Calculated properties

Task: estimate the SCAN result for In5Al3N8 [C2/m] (+0.5% biaxial strain in the (010) plane).
Answer: theoretical band gap 1.49 eV

Q: What does GW (G0W0 from PBE) give for Ca3SbN [Pm-3m] (+2% uniaxial strain along [110])?
A: The theoretical band gap is 0.80 eV.

Q: What does rev-vdW-DF2 give for Hf3S2Se3Te [P3m1] (-1.2% biaxial strain in the (0001) plane)?
A: The theoretical band gap is 0.00 eV.

Task: estimate the B3LYP result for rhombohedral dibismuth triselenide.
Answer: theoretical band gap 0.95 eV
Experiment gives Bi2Se3 (R-3m) a band gap of 0.3 eV (rhombohedral, single crystal).

Q: What does PBE give for Rb2SeBr6 [Fm-3m] (on the lattice of K2SeBr6)?
A: The theoretical band gap is 1.56 eV.

Q: What does HSE06@PBE give for AgInAsCl [I212121] (-2% biaxial strain in the (001) plane) (remark: doubtful: the step to a band edge, which was taken from another method's bands, may not hold here)?
A: The theoretical band gap is 0.76 eV.

Q: What does HSE06 give for ordered In0.5Al0.5N [P3m1] (+3% uniaxial strain along [0001], other dimensions held)?
A: The theoretical band gap is 1.49 eV.
Measurements on In0.5Al0.5N (alloy, wurtzite, P63mc) find an optical gap of 2.56 eV (film, sputtered on sapphire, degenerate n-type 10^20-10^21 cm-3, Burstein-Moss shifted).

Q: What does PBE0 give for Na6LiAgS4 [C2/m]?
A: The theoretical band gap is 4.20 eV.

Q: What does HSE06@PBE give for a 2D sheet of GeBiSbTe4 (-1.5% uniaxial strain along a shortest lattice vector)?
A: The theoretical band gap is 0.74 eV.

Task: estimate the PBE+D3(BJ) result for CdHgI4 [P-4m2] (-2.25% biaxial strain in the (001) plane, other dimensions held).
Answer: theoretical band gap 1.46 eV

Q: What does PBE0 give for ditantalum pentoxide [Pbam] (-1% biaxial strain in the (001) plane)?
A: The theoretical band gap is 5.22 eV.
Measurements on unstrained Ta2O5 (phase not stated) find a band gap of 3.9 eV.

Task: estimate the HSE06@PBE result for ordered ZnS0.5Te0.5 [P3m1].
Answer: theoretical band gap 1.01 eV
As measured, ZnS0.5Te0.5 (alloy) has a band gap of 2.36 eV.

Task: estimate the WC+SOC result for Li2AgBi [Fm-3m].
Answer: theoretical band gap 0.00 eV

Task: estimate the r²SCAN+D3(BJ)-ATM result for AlGaV2Se8 [C2] (+0.75% biaxial strain in the (001) plane).
Answer: theoretical band gap 0.38 eV

Q: What does PBEsol give for Pt3ZnO6 [Cmmm]?
A: The theoretical band gap is 0.33 eV.

Task: estimate the PBE+D3(BJ) result for gallium monosulfide [R-3m].
Answer: theoretical band gap 1.49 eV
As measured, GaS (3-layer polytype, R-3m) has a band gap of 2.55 eV (film, room-temperature photoluminescence).

Q: What does HSEsol give for SnGeSe2 [Pmn21]?
A: The theoretical band gap is 0.84 eV.

Task: estimate the PBE result for BaZrO2F2 [R3m].
Answer: theoretical band gap 4.15 eV

Q: What does HSE06 give for TaSnS2 [P63/mmc]?
A: The theoretical band gap is 0.00 eV.
As measured, it has a band gap of 0 eV (a metal, no gap).

Task: estimate the revPBE result for copper aluminum dioxide [P63/mmc] (on the lattice of CuGaO2).
Answer: theoretical band gap 1.67 eV

Task: estimate the PBEsol result for Lu2ScAlO6 [R-3] (R-3 order with 36% unlike pairs).
Answer: theoretical band gap 4.12 eV

Q: What does HSE06 give for MnHfO3 [R-3]?
A: The theoretical band gap is 4.83 eV.

Q: What does PBE0 give for ordered SnZr0.5Ti0.5O3 [R3m]?
A: The theoretical band gap is 3.89 eV.

Q: What does HSE06@PBE give for smithsonite (ZnCO3) [R-3c]?
A: The theoretical band gap is 5.84 eV.